Simulation summary

Sb2SeTe2 [P21/m] by PET-MAD-S 1.6 (machine-learned potential) => atomic volume 32.5 Å^3/atom [observed: Sb2SeTe2 (R-3m): volume = 30.32 Å³/atom (302 K, diffraction)]
TiSi4C5 [R3m, rhombohedral], boron-on-carbon substitution (BC) (site 2 of 5), 1 in 20 by PBE => substitution energy E_sub 1.92 eV
RhWO2S2 (010) surface [Cmmm, orthorhombic], 4.0 Å film by PBEsol => density of states within about 0.2 eV of the Fermi energy 1.475 states/eV per atom
InGaAl2O6 [R3, rhombohedral], zinc-on-gallium substitution (ZnGa), 1 in 4 by PBE (remark: doubtful) => net magnetic moment of the simulation cell (spin only) 1 μ_B
Au2PbP2 [Cmcm, orthorhombic], neutral lead-site vacancy (VPb), 30-atom cell by PBE => mean radial shift ⟨Δr⟩ of the defect's first neighbours (negative if inward) -0.007 angstrom, displacement d_max of the most displaced host atom 0.054 angstrom
silicon(IV) oxide, film with its surfaces parallel to the (0001) planes, about 13 Å thick by LDA => calculated E_gap 3.80 eV
Ga2SeS (100) surface [Pmn2_1, orthorhombic], 9.3 Å film by PBEsol+D3(BJ) (remark: doubtful: it includes the strain energy of another functional's geometry) => surface energy σ 0.80 J m⁻²
digallium trisulfide [R-3c, rhombohedral] by LDA => bulk modulus K 102 GPa [observed: Ga2S3 (Cc): bulk modulus = 49 GPa (powder, high-pressure X-ray diffraction data of Lai et al.)]